When Al3 As1 Sb2 (P3m1) is calculated with PET-MAD-S 1.6+D3(BJ) (machine-learned potential), the bulk modulus B_0 is 57 GPa.
When C2 Si1 Ta1 (P3m1) is calculated with RPBE, the DOS within ~0.4 eV of E_F is 0.318 states/eV per atom.
We ran DFT-PBEsol on O3 W1 (P4/nmm) (remark: without LO-TO splitting) and found that its highest optical phonon frequency at Γ is 1035 cm-1.
We ran DFT-PBEsol on Sn3PbSeS3 (Immm) and found that its enthalpy of formation is -0.5 eV/atom.
When As3 Ca1 Li3 Mn1 (R-3) is calculated with DFT-r2SCAN, the net spin moment is 0.0 μB/atom.
When Cr3 O8 W1 (Cmmm) (under biaxial strain of +0.8% in the (001) plane) is calculated with MACE-MPA-0 (machine-learned potential), the atomic volume is 11 Å^3/atom.
When Al2 Ga1 Sb3 (I-4m2) (+0.5% [001] uniaxial strain) is calculated with DFT-PBE, the hole conductivity effective mass (directional harmonic mean) is 0.128 m_e, the strain energy is 0.135 meV/atom and the axial stress under uniaxial loading (tensile positive) is 0.281 GPa.
We ran DFT-PBEsol on Fe1 Pt1 (Pm-3m) (cell parameters taken from FeCo) and found that its DOS within ~0.2 eV of E_F is 1.314 states/eV per atom, its average Fermi velocity is 4.132 10⁵ m/s, its spin polarisation of the electronic states near the Fermi level is -34.39 %, its elastic constant C11 is 338.6 GPa, its elastic constant C12 is 579.6 GPa and its elastic constant C44 is 262.3 GPa.
When Cd1 O6 Pt3 (Cmmm) is calculated with HSE06@PBE, the calculated E_g^dir is 1.144 eV.
We ran DFT-PBEsol on Cd3 Pd1 (Pm-3m) (+3% [001] uniaxial strain) and found that its atomic volume is 18 Å^3/atom.
We ran DFT (LDA) on Mg1 S1 (P63mc) and found that its electron band mass is 0.24 m_e.
When hexagonal La2O3 (P-3m1) (-1% [0001] uniaxial strain) is calculated with DFT-PBE, the ε(0) is 29. As measured, unstrained La2O3 (hexagonal, P-3m1) has a static permittivity of 30.
We ran rigid-ion Morse (force field) on Ge1 O4 Zr1 (P-4m2) and found that its atomic volume is 11 Å^3/atom. In the lab, Ge1 O4 Zr1 (I41/a) shows a volume of 10.41 Å³/atom (diffraction).
When Bi3 In4 Sb1 (Pmma) (25% unlike-species pairs, Pmma ordering) is calculated with DFT-PBE, the ΔE vs. I4mm order is -0.852 meV/atom.
When O2 Sn1 Zn1 (P21/m) is calculated with r²SCAN+rVV10, the electron band mass is 0.38 m_e.
When As1 Li1 Rh2 (Fm-3m) (under 6 GPa) is calculated with optB88-vdW, the DOS within ~0.2 eV of E_F is 0.572 states/eV per atom and the average Fermi velocity is 2.751 10⁵ m/s.